DFT results

GaAl4P5 (Imm2), (100) surface, 7.8 Å film by MACE-MPA-0+D3(BJ) (machine-learned potential) → surface energy 1.06 J/m2
(11-20) InGaZnO4 surface (R3m), slab thickness = 8.4 Å by PBE → EA 4.76 eV
Hf4CrN5 (I4/m), C replacing N (next to 2 Cr and 4 Hf), substituted fraction x = 1/15 by PBEsol → ΔE_sub 1.71 eV
CsSnI2Br perovskite (P4/mmm) by PBEsol (remark: doubtful: the cell and its end members may not have kept one structure) → energy of mixing ΔE_mix (reference states: CsSnI3 and CsSnBr3, both in space group Pm-3m) 2.825 meV/atom
AgCu5Sn2 (Pmm2) by PET-OMat-S (machine-learned potential) → bulk modulus B 98 GPa
(001) C54 TiGe2 surface, slab thickness = 4.4 Å by r2SCAN → work function Φ 3.87 eV
K8Ag2Au2Bi3Sb (Cm) by PBE → effective mass of electrons 0.22 m_e
LuIn3Al4O12 (R3) by r2SCAN → mass per unit volume 6.695 g/cm³, average distance from each atom to its closest neighbor 1.933 Å, unit cell dimension a 5.165 Å, length of lattice vector c 26.39 Å, mean separation ⟨d⟩ between lutetium and its 6 closest neighbors 2.257 Å, mean separation ⟨d⟩ between indium and its 6 closest neighbors 2.206 Å
AuIn2 (Fm-3m) by r2SCAN (remark: doubtful) → electronic density of states near the Fermi level (within about 0.4 eV) 0.299 states/eV per atom
AlB5N6 (P31m) by PBEsol → static k value 8.0
Hf2TiCo3Ge2Si (Pm) by RPBE (remark: doubtful) → highest spin moment of any atom 0.277 μ_B
LuScSbBi (R3m), neutral Bi vacancy, simulation box of 28 atoms by PBE → mean radial displacement of the defect's first coordination shell (positive outward) 0.006 Å, max. displacement of host atoms 0.044 Å
FeSi-type PtAl, neutral interstitial H, relative to the pure elements, supercell of 32 atoms by r2SCAN (remark: doubtful: it includes the strain energy of another functional's geometry) → E_f 0.82 eV
Cs2PtF6 (Fm-3m), O replacing F, dopant: O, 16.7% by PBEsol → total magnetic moment per cell 1 μ_B, highest spin moment of any atom 0.506 μ_B
α-quartz SiO2 (P3121) by Tersoff (force field) → volume 13.7 Å³ per atom [observed: volume = 12.62 Å³/atom (diffraction)]
KNaPbPN (Pmm2) by PET-MAD-S 1.6 (machine-learned potential) → energy of mixing ΔE_mix (reference states: KNaPbN2 and KNaPbP2, both in space group P-4m2) 48.02 meV/atom
(11-20) MgPb surface (R-3m), slab thickness = 7.1 Å by PBEsol → electronic density of states near the Fermi level (within about 0.2 eV) 0.359 states/eV per atom
(110) RuNi surface (P4/mmm), slab thickness = 9.2 Å by PW91 → electronic density of states near the Fermi level (within about 0.2 eV) 1.593 states/eV per atom
(110) InP surface, slab thickness = 4.2 Å by LDA → ionization energy 5.49 eV [observed: ionisation energy = 5.68 eV (single crystal, (110) face, photoelectric threshold)]
Cd2SeTe (P3m1), (11-20) surface, 8.9 Å film by r2SCAN → EA 3.93 eV
NiFe (C2/m) by PBE → magnetization M 1.63 Bohr magnetons per atom [observed: Fe0.5Ni0.5 (alloy, Fm-3m): saturation moment per atom = 1.65 μB (magnetisation)]
(11-20) ordered Ga0.5Al0.5N surface (P3m1), slab thickness = 6.3 Å by PBE → ionization energy 5.83 eV
Mg2Al5 (I4/mmm), Cd replacing Mg, substituted fraction x = 1/10 by PBEsol → unit cell dimension a 2.905 Å, length of lattice vector c 29.33 Å, mean dopant-site bond length (CN = 12) 2.968 Å, relative variation of the volume per atom 0.015 %
ZrMoN2 (P-6m2) by PBEsol → formation energy -1.04 eV/atom